DFT results

## trigonal CsCdBiBr6 [P312]
DFT-PBEsol results
average volume per atom: 40.6 Å3/atom

## triclinic TaW5 [P-1]
DFT-HSE06 results
average volume per atom: 16.1 Å3/atom

## PbCdSn2Se4 [C2/m]
PET-MAD-S 1.6 (machine-learned potential) results
average volume per atom: 26.9 Å3/atom

## orthorhombic Cu2HgSiSe2S2 [Fmm2]
DFT-HSE06 results
average volume per atom: 21.1 Å3/atom

## hexagonal TiRhSn [P63/mmc]
PET-OMAD-S (machine-learned potential) results
average volume per atom: 16.4 Å3/atom

## trigonal La3As2Bi [P-3m1]
DFT-r2SCAN results
average volume per atom: 32.0 Å3/atom

## orthorhombic ordered Hg0.25Mg0.5Zn0.25Se0.25Te0.75 [Amm2]
DFT-r2SCAN results
average volume per atom: 31.0 Å3/atom

## hexagonal MoRh2 [P63/mmc]
SevenNet-0 (machine-learned potential) results
average volume per atom: 14.9 Å3/atom

## monoclinic Ba3MoO6 [C2/m]
DFT-HSE06 results
average volume per atom: 16.7 Å3/atom

## cubic vanadium metal (V) [Im-3m]
PET-OMAD-S (machine-learned potential) results
average volume per atom: 12.9 Å3/atom
measured: volume = 13.73 Å³/atom (diffraction)

## cubic La3FeO [Pm-3m]
SevenNet-l3i5 (machine-learned potential) results
average volume per atom: 25.1 Å3/atom

## tetragonal AgGaSn2 [P4/mmm]
HSEsol results
average volume per atom: 21.8 Å3/atom